In the lab, Sb (amorphous) shows a band gap of 0.1 eV. According to r2SCAN+rVV10, Sb [Pm-3m] has a calculated VBM–CBM gap of 0.00 eV.
When BiFeO3 (perovskite) is measured, the saturation moment per atom is 0.01 μB (in a saturating field, 5 K, weak ferromagnetism of canted antiferromagnet, epitaxial film, SQUID magnetometry). At the HSEsol level, rhombohedral BiFeO3 [R3c] (+3% biaxial strain in the (0001) plane) shows a net spin moment of 0.00 Bohr magnetons per atom.
At the MACE-MPA-0 (machine-learned potential) level, SnTiPb2O6 [I4/m] shows a lowest zone-center optical phonon frequency (negative if imaginary) of -67.76 1/cm.
In the lab, ZrPbO3 (Pm-3m) shows a density of 7.9826 g/cm³ (cubic perovskite, 520 K, X-ray density from lattice constant) and a = 4.16 Å (cubic perovskite, paraelectric, 523 K). At the PBE level, cubic perovskite ZrPbO3 shows a ρ of 7.835 g/cm3, a mean nearest-neighbour distance of 2.267 Å, a cell length a of 4.187 Å and an average of the 6 shortest interatomic distances from the Zr site of 2.094 Å.
According to rev-vdW-DF2, ordered W0.25Mo0.75Se0.5Te1.5 [Pm] has a shortest center-to-vertex distance in the Se coordination polyhedron of 2.543 Å and a longest Se bond length in the first coordination shell of 2.563 Å.
At the PBEsol level, ZnAl [P-6m2] shows a V/N of 15.5 Å³ per atom.
In experiments on unstrained TaYO4 (C2/c), the band gap is 5.0 eV (transmittance). According to r²SCAN, TaYO4 [I-4m2] ((001) plane strained biaxially by +2.4%, remaining dimensions unchanged) has a calculated min. direct gap of 3.345 eV.
According to PET-MAD-S 1.6 (machine-learned potential), CoVSe4 [Cmmm] (at 2.5 GPa) has a V/N of 18.6 Å³ per atom.
Experimentally, NaCl (Fm-3m) has a band gap of 8.6 eV (298 K). According to GW (G₀W₀@PBE), halite (NaCl) has a calculated VBM–CBM gap of 7.85 eV.
According to PBEsol, ZrSnGeSi3N8 [R3m] has a calculated VBM–CBM gap of 1.00 eV.
According to MACE-MPA-0 (machine-learned potential), BAlPSb [P3m1] has a K0 of 77 GPa.
Experiment gives unstrained SiC (24-layer polytype, R3m) a volume of 10.37 Å³/atom (diffraction). At the PBEsol level, 24R-SiC [R3m] (+0.75% biaxial strain in the (0001) plane) shows a V/N of 10.5 Å³ per atom.
According to r²SCAN, Sn2ZrSr3O9 [P4/mmm] has a ρ of 5.924 g/cm3, a mean nearest-neighbour distance of 2.206 Å, a cell length a of 4.103 Å, a c-axis length of 12.25 Å and an average of the 6 shortest interatomic distances from the Sn site of 2.042 Å.
According to MACE-MPA-0 (machine-learned potential), BaCaHf2O6 [P4mm] has a ΔEf of -3.48 eV per atom.
At the HSE06 level, ordered Hf0.5Zr0.25Ti0.25O2 [P-42m] ((001) biaxial strain, ε = +1.5%) shows a calculated VBM–CBM gap of 5.12 eV.
At the PBEsol level, WZnSr2O6 [Fm-3m] (at p = 2 GPa) shows a calculated min. direct gap of 3.091 eV.
According to LDA, ordered Sn0.75Si0.25C [P-43m] ((001) biaxial strain, ε = +0.8%) has a low-frequency dielectric constant of 13.0.
According to PET-OMAD-S (machine-learned potential), Al3Ga2BN6 [P3m1] has a single-crystal elastic constant C44 of 97.03 GPa, an isotropic Poisson ratio (VRH) of 0.339, an empirically predicted hardness HV of 11.11 GPa, a vL (polycrystal) of 8.340 km/s, a transverse elastic wave velocity in the polycrystal of 4.118 km/s and a Debye temperature (elastic) of 637.7 K.
According to PET-OMAD-S (machine-learned potential), GaSc2BiN4 [C2/m] has a K0 of 167 GPa.
According to PBE, ordered Hf0.5Zr0.5NbO4 [P422] has a ΔEf of -2.91 eV per atom.
At the LDA level, FeSbTe4 [P2/m] (sheared by +3.6% between the [010] and [001] axes) shows a density of states within about 0.2 eV of the Fermi energy of 0.625 states/eV per atom.
According to PBE, SnSrS3 [P6_3mc] has a ΔEf of -0.90 eV per atom.
According to PBE+D3(BJ), ReMoS4 [Pmma] (at 2 GPa) has a density of states within about 0.4 eV of the Fermi energy of 0.404 states/eV per atom.
Experimentally, AlN (P63mc) has an electronic permittivity of 4.6 and a refractive index of 2.15 (at 413.3 nm). At the r2SCAN+D4 level, layered hexagonal AlN shows a lowest zone-center optical phonon frequency (negative if imaginary) of 275.5 1/cm, an average high-frequency dielectric constant of 4.286, a zero-frequency electronic refractive index (directional average) of 2.070 and a birefringence n∥ − n⊥ relative to the optic axis of 0.092.